With PBEsol+D3(BJ), we obtain for a neutral Te-on-S antisite (site 1 of 2) in a sheet of In4S2Se3Te (20-atom cell) (remark: doubtful) a conduction band minimum below the vacuum level of 5.2 eV.
With r2SCAN+SOC, we obtain for the (100) surface of Pt2Cu (Cmcm) (5.6 Å film) a N(E) within ~0.2 eV of E_F of 1.179 states/eV per atom.
Calculations on a tungsten substitutional on molybdenum (W_Mo) in Ta7Mo (No. 123) (substituted fraction x = 1/4) with r2SCAN+SOC (remark: doubtful: it includes the strain energy of another functional's geometry) yield a substitution energy E_sub of 0.1 eV.
Measurements on undoped AgAlO2 (orthorhombic β, Pna21) find a band gap of 2.95 eV. With HSE, we obtain for a thallium substitutional on aluminum (Tl_Al) in AgAlO2 (silver aluminate) (No. 194) (substituted fraction x = 1/8) a theoretical maximum gap around the Fermi energy of 2.456 eV and a theoretical highest occupied to lowest unoccupied eigenvalue gap of 2.456 eV.
Calculations on K2CoSnO4 (No. 82) with r²SCAN yield a highest spin moment of any atom of 2.608 μ_B.
With HSE, we obtain for Ba2PtZn3Ga4 (No. 115) a N(E) within ~0.4 eV of E_F of 0.407 states/eV per atom.
With rVV10, we obtain for a neutral Bi-on-Se antisite (next to 6 Ba) in Ba2Bi2Se5 (P-3m1) (36-atom cell) (remark: doubtful: differences from other cells or methods may come from unequal k-meshes, smearings or other settings) a highest spin moment of any atom of 0.436 μ_B.
With DFT-LDA, we obtain for a neutral Ga-on-As antisite (site 3 of 5) in Ga7PAs5Sb (Cm) (42-atom cell, from the pure elements) (remark: doubtful: it includes the strain energy of another functional's geometry) a formation energy E_f of 1.8 eV.
Calculations on neutral hydrogen at an interstitial site (H_i) in LaAl3Ge2 (No. 194) (48 atoms/cell) with r²SCAN yield a N(E) within ~0.4 eV of E_F of 0.376 states/eV per atom.
With HSE, we obtain for the (010) surface of MgCN2 (magnesium cyanamide) (No. 62) (6.5 Å thick layer) a mean NN distance of 1.437 Å, a z_max − z_min of the slab's atomic positions of 5.094 Å and a minimum distance between any two atoms of 1.213 Å.
Calculations on a 2D sheet of RhNi3Se8 (No. 164) (1 monolayer) with r2SCAN+D3(BJ) yield a formation enthalpy of -0.2 eV atom⁻¹.
With HSE, we obtain for a (11-20)-oriented slab of Gd2O3 (gadolinium oxide) (t ≈ 7 Å, outermost Gd atoms replaced with Ga) a theoretical band-gap energy of 3.1 eV.
Calculations on a tungsten substitutional on iron (W_Fe) in L10 NiFe (No. 123) (substituted fraction x = 1/16) with SevenNet-l3i5 (machine-learned potential) yield a substitution energy E_sub of -0.4 eV.
With HSE, we obtain for Zn substituting for V in D022 VAl3 (I4/mmm) (1 in 9) a N(E) within ~0.4 eV of E_F of 0.173 states/eV per atom.
In the lab, Ge (P43212) shows a volume of 20.45 Å³/atom (diffraction). With GFN1-xTB (tight binding), we obtain for germanium-III a V/N of 22 Å³/atom.
Calculations on ordered CsRbTe0.25Se0.75 (No. 107) with evGW0@r2SCAN yield a theoretical band-gap energy of 3.2 eV.